Crystal; Space group; System; Functional; E_f [eV atom⁻¹]; measured
CdGa2O4; Cmcm; -; DFT (r2SCAN); -1.79; CdGa2O4 (cubic): formation enthalpy = -1355.6 kJ/mol (298 K)
Mg3Pd2AuH3; P2/m; -; DFT (r2SCAN); -0.41; -
Al3AsS6; R3; -; DFT (r2SCAN); -0.87; -
Na3SbSe3; P213; -; DFT (r2SCAN); -1.00; -
tetragonal Au₂Ba₃F₄; I4/mmm; -; r2SCAN+rVV10; -3.00; -
AlTa₂C MAX phase; P6₃/mmc; -; r2SCAN+rVV10; -0.60; -
tetragonal Cd₆Au₇Ta₂; I4/mmm; treated as non-magnetic; r2SCAN+rVV10; -0.15; -
monoclinic SiCH₂Br₂; Cc; -; r2SCAN+rVV10; -0.53; -
trigonal TcLaSrH₆; P3m1; -; DFT (r2SCAN); -0.54; -
triclinic KAuBr₄O₁₂; P1; -; DFT (r2SCAN); -0.04; -
monoclinic AlInS₃; Cc; -; HSE06+D3; -0.93; -
Pb2InSe2Cl; P3m1; -; r2SCAN+rVV10; -0.75; -
LiSr2PdH6; P4/mmm; -; DFT (r2SCAN); -0.53; -
cubic Os₃Pa; Pm3̄m; -; DFT (PBEsol); -0.10; -
trigonal NiTiK₂H₆; P3̄m1; -; r2SCAN+rVV10; -0.23; -
hexagonal WZnN₂; P6̄m2; -; B3LYP; -0.23; -
AlB2-type YB2; P6/mmm; -; r2SCAN+rVV10; -0.65; -
orthorhombic Al₂InP₃; Imm2; -; r2SCAN+rVV10; -0.60; -
monoclinic lithium platinate (Li₂PtO₃); C2/m; -; DFT (r2SCAN); -1.50; -
hexagonal SrAs; P6₃/mmc; -; DFT (r2SCAN); -1.27; -
trigonal strontium disilicide (SrSi₂); P3̄m1; treated as non-magnetic; DFT (r2SCAN); -0.42; SrSi2 (I41/amd): formation enthalpy = -120.9 kJ/mol (298 K, Knudsen effusion mass spectrometry and weight loss)
LiNbWO6; R3; -; r2SCAN+rVV10; -2.60; -
K6Na(AsF6)7; P-3; -; r2SCAN+rVV10; -2.64; -
K9Ca3Rh4Si4; P4/nmm; -; DFT (r2SCAN); -0.50; -
tetragonal Ga₂AuCa₅; I4/mcm; -; DFT (r2SCAN); -0.50; -
rhombohedral ZnMgGeTe₃; R3m; -; r2SCAN+rVV10; -0.48; -
tetragonal Re₂OsRb₂O₁₂; I4₁/a; -; DFT (r2SCAN); -1.73; -
monoclinic caesium azide (CsN₃); C2/m; -; r2SCAN+rVV10; -0.24; CsN3 (tetragonal, I4/mcm): formation enthalpy = -20 kJ/mol
monoclinic AsIO₂F₄; C2; -; r2SCAN+D4; -1.56; -
hexagonal Pd₆LaB₂; P6/mmm; -; DFT (r2SCAN); -0.54; -
rhombohedral BaSiH₆; R3̄m; -; r2SCAN+rVV10; -0.32; -
monoclinic Re₅Mo₆Cs₉O₄₀; P2; treated as non-magnetic; DFT (r2SCAN); -2.11; -